[HSE06] MnO3Ti (Pnma, No. 62): largest sphere-integrated Mn moment magnitude = 4.20 Bohr magnetons; vs measured: MnO3Ti (trigonal, R-3): ordered moment 4.55 μB (for Mn, 4.2 K)
[r2SCAN] InMg5Sn4 (P4/mmm, No. 123): worst-axis ρ0λ = 8.79 ×10⁻¹⁶ Ω m²
[r2SCAN] AlNi6Zn2 (P-62m, No. 189): width of the photon-energy range with hyperbolic dispersion = 0.00 eV, interband ε2 averaged over 800–2500 nm = 47
[r2SCAN] Ni3Si (I4/mmm, No. 139): real permittivity ε′ at 633 nm = -9.4, ε2 at 633 nm = 20
[r2SCAN] Sc2Au8Zn (Immm): ratio of absorption cross-section to particle volume for a small sphere suspended in water at wavelengths of 400 to 700 nm = 19 μm²/μm³, ratio of absorption cross-section to particle volume for a small sphere suspended in water at wavelengths of 700 to 1350 nm = 4.9 μm²/μm³
[r2SCAN + spin-orbit coupling] AlBa2O5Sc (Cm, No. 8): valence-band spin splitting Δv = 0.00 meV, CB spin splitting = 0.00 meV
[HSE06] SrHfO3 (P4/mbm): computed minimum direct energy gap = 5.48 eV, bandgap calculated with spin–orbit coupling (SOC) = 5.24 eV, computed min. direct gap (incl. SOC) = 5.33 eV; vs measured: SrHfO3 (Pnma): band gap 6.1 eV (film, spectroscopic ellipsometry); SrHfO3 (cubic perovskite, Pm-3m): band gap 6.1 eV
[r2SCAN] Al3Gd2Ni3Y (Amm2, No. 38): Gd 5d PDOS at EF (states/eV/Gd atom) = 0.67, Gd 4f PDOS at EF (states/eV/Gd atom) = 0.039, Y 4d PDOS at EF (states/eV/Y atom) = 0.67, Ni 3d PDOS at EF (states/eV/Ni atom) = 0.42, Al 3p PDOS at EF (states/eV/Al atom) = 0.56
[r2SCAN] In3MgPt4 (I4/mmm, No. 139): average volume per atom = 17.2 Å^3/atom
[r2SCAN] Ni3PtSi4 (Pmm2, No. 25): Ni 3d PDOS at EF (states/eV/Ni atom) = 0.27, Pt 5d PDOS at EF (states/eV/Pt atom) = 0.18, Si 3p PDOS at EF (states/eV/Si atom) = 0.17
[r2SCAN shifted to the HSE06 gap] ClHYb (P4/nmm, No. 129): computed energy difference ΔE (absorption onset minus band gap) = 0.06 eV, direct-transition absorption onset at α = 10 × 10⁴ cm⁻¹ = 3.45 eV, direct contribution to the absorption coefficient at 589 nm = 0.00 per μm, limiting efficiency of a 0.5-micrometre-thick solar cell based on the direct absorption spectrum = 9.7 %
[r2SCAN+rVV10] NSr6Zn (C2/m, No. 12): bare plasma frequency ωpl = 2.10 eV, root-mean-square Fermi velocity = 3.26 ×10⁵ m/s, λ × ρ0 = 39.5 ×10⁻¹⁶ Ω m², ωp,min = 1.69 eV, plasma frequency along the direction where it is highest = 2.44 eV, ρ0λ along the best axis = 29.0 ×10⁻¹⁶ Ω m²
[r2SCAN] BLa3N2O3 (Pnma, No. 62): B0 = 133 GPa
[r2SCAN] Ca2MgNi4P3 (P-4m2, No. 115): average volume per atom = 14.8 Å^3/atom
[r2SCAN] In2NiY (Cmcm, No. 63): B0 = 89 GPa
[r2SCAN+U] Ca2NiO6Os (P21/c, No. 14): computed insulating-spin bandgap = 1.65 eV
[r2SCAN] HfPd3Zr (C2/m, No. 12): real permittivity ε′ at 633 nm = 2.6, ε2 at 633 nm = 12
[r2SCAN+rVV10] ClH2Pr (R-3m, No. 166): E_form = -1.40 eV atom⁻¹
[r2SCAN shifted to the HSE06 gap] Ca2Cs2F7Tl (I4/mmm, No. 139): direct-transition absorption onset at α = 1 × 10⁴ cm⁻¹ = 6.40 eV, computed energy difference ΔE (absorption onset minus band gap) = 0.00 eV, direct-transition absorption onset at α = 10 × 10⁴ cm⁻¹ = 6.43 eV, direct contribution to the absorption coefficient at 589 nm = 0.00 per μm, limiting efficiency of a 0.5-micrometre-thick solar cell based on the direct absorption spectrum = 0.0 %
[r2SCAN] Hf4N (Pm-3m, No. 221): mean Bader basin volume V_Bader of Hf = 19.7 Å3, mean Bader basin volume V_Bader of N = 11.9 Å3
[r2SCAN] Ba2MgNiIn6 (R-3m): E_form = -0.38 eV atom⁻¹
[r2SCAN+rVV10] Br6CsIn2Y (R3, No. 146): hole eff. mass (ab plane) = 1.6 m_e, m*h,∥c = 5.2 m_e
[r2SCAN] As7Nd2Ni12 (P-6, No. 174): number of electrons in occupied 5d states per Nd atom = 2.5, centre of gravity of the occupied Nd 5d states with respect to the Fermi energy = -3.17 eV, number of electrons in occupied 3d states per Ni atom = 8.9, centre of gravity of the occupied Ni 3d states with respect to the Fermi energy = -2.04 eV, number of electrons in occupied 4s states per As atom = 1.6, centre of gravity of the occupied As 4s states with respect to the Fermi energy = -12.46 eV
[HSE06] CeLi3Se3 (R-3, No. 148): computed electronic band gap = 3.47 eV
[r2SCAN] BaFe3Ge2 (P63/mmc, No. 194): unscreened plasma energy of the conduction electrons = 3.38 eV, minimum unscreened ħω_p over polarizations = 1.24 eV, lowest plasmon frequency = 12.84 eV, LSPR quality factor −ε′/ε″ (λ = 633 nm) = 0.11, total solar absorptance of an opaque surface = 46 %, daylight transmittance of a 10 nm film = 38 %
[r2SCAN+rVV10] BS4SbSn (P21, No. 4): mean Bader basin volume V_Bader of Sn = 24.5 Å3, mean Bader basin volume V_Bader of Sb = 24.1 Å3, mean Bader basin volume V_Bader of B = 3.9 Å3, mean Bader basin volume V_Bader of S = 27.8 Å3
[r2SCAN] H4KNaZn (P21/m, No. 11): r2SCAN-calculated gap in the absence of spin-orbit effects = 4.67 eV
[r2SCAN] BCaPt2Rh (P4/mmm, No. 123): interband contribution to ε2 at 0.5 eV = 20, interband contribution to ε2 at 0.75 eV = 26, interband contribution to ε2 at 1 eV = 33, interband contribution to ε2 at 1.25 eV = 36, interband contribution to ε2 at 1.5 eV = 36, interband contribution to ε2 at 2 eV = 30
[r2SCAN+rVV10] C17H18O3S (P-1): electron effective mass = 32.00 m_e
[r2SCAN+rVV10] Cl3IMg2 (P-3m1, No. 164): mean Bader basin volume V_Bader of Mg = 5.7 Å3, mean Bader basin volume V_Bader of I = 46.8 Å3, mean Bader basin volume V_Bader of Cl = 31.8 Å3
[r2SCAN] Cu6SnZn (P-6m2, No. 187): Cu 3d PDOS at EF (states/eV/Cu atom) = 0.097, Zn 3d PDOS at EF (states/eV/Zn atom) = 0.006, Sn 5s PDOS at EF (states/eV/Sn atom) = 0.077, Sn 5p PDOS at EF (states/eV/Sn atom) = 0.40
[r2SCAN] Au2Ge4Pt2Sr3 (Immm, No. 71): interband contribution to ε2 at 0.5 eV = 32, interband contribution to ε2 at 0.75 eV = 24, interband contribution to ε2 at 1 eV = 24, interband contribution to ε2 at 1.25 eV = 16, interband contribution to ε2 at 1.5 eV = 25, interband contribution to ε2 at 2 eV = 9.6